Calculated properties

orthorhombic lanthanum thorium telluride LaThTe6 (Amm2) was studied in vdW-DF3-opt2, where its magnetization M equals 0.00 μB per atom.
Within HSE, tetragonal HgCdGeS4 (I-4) is found to have a theoretical band gap of 2.33 eV.
tetragonal ThNTe (P4/nmm) was studied in r2SCAN+rVV10, where its maximum on-site magnetic moment equals 0.37 μB, its magnetisation μ_0M equals 0.00 T, its absolute DOS spin polarization at E_F equals 0.0 % and its energy gain of the FM state over the most stable alternative spin configuration equals -9 meV per magnetic atom.
tetragonal KNaLaNbO5 (P4/nmm) was studied in r²SCAN, where its volume equals 15.4 Å³/atom. Experiment gives it a volume of 15.55 Å³/atom (diffraction).
The (01-12) surface of Cd3Zn2Cl10 (R-3m) was studied in r2SCAN+rVV10, where its γ_surf equals 0.17 J/m2.
H in Pd with 100 ppm vacancies at 180 °C was studied in LDA, where its energy barrier to migration equals 0.323 eV, its E_b of the trap equals 0.201 eV and its log10 D_eff (D_eff in m²/s) equals -10.11.
CuThNSe (R-3m) was studied in r2SCAN+rVV10, where its ΔH_f equals -1.44 eV per atom.
Within optB86b-vdW, orthorhombic TiTeSe4 (Cmc2_1) is found to have a volume of 25.8 Å³/atom.
hexagonal Hf5GaSn3 intermetallic (P6_3/mcm) was studied in r²SCAN, where its mass density equals 11.77 g/cm3, its energy relative to competing phases equals -57 meV/atom, its cohesive energy equals 5.47 eV per atom and its DOS at the Fermi level equals 0.53 per eV per atom.
Within r2SCAN+rVV10, orthorhombic scandium telluride ScTe5 (Cmcm) is found to have a ΔH_f of -0.54 eV per atom.
Within r2SCAN+rVV10, tetragonal ThSiTe (P4/nmm) is found to have a mass density of 8.02 g/cm3, an energy relative to competing phases of 50 meV/atom, a cohesive energy of 5.57 eV per atom and a DOS at the Fermi level of 0.19 per eV per atom. Experimentally, ThSiTe (P4/nmm) has a density of 7.97 g/cm³ (tetragonal, powder, directly measured).
Within r²SCAN, tetragonal scandium copper silicide ScCu2Si2 (I4/mmm) is found to have a mass density of 5.23 g/cm3, a cohesive energy of 4.76 eV per atom and a DOS at the Fermi level of 0.202 per eV per atom.
Within r2SCAN+rVV10, trigonal Pt3Pb2 intermetallic (P-3m1) is found to have a volume of 20.8 Å³/atom.
hexagonal KBr2F (P-6m2) was studied in DD-r2SCANH with spin-orbit coupling, where its theoretical band gap equals 4.46 eV.
Within r2SCAN+rVV10, hexagonal zinc metatitanate is found to have a volume of 10.2 Å³/atom.
Within DD-RSH-CAM with spin-orbit coupling, cubic cadmium zinc selenide CdZn3Se4 (P-43m) is found to have a theoretical E_g^dir − E_g (DD-RSH-CAM) of 0.00 eV.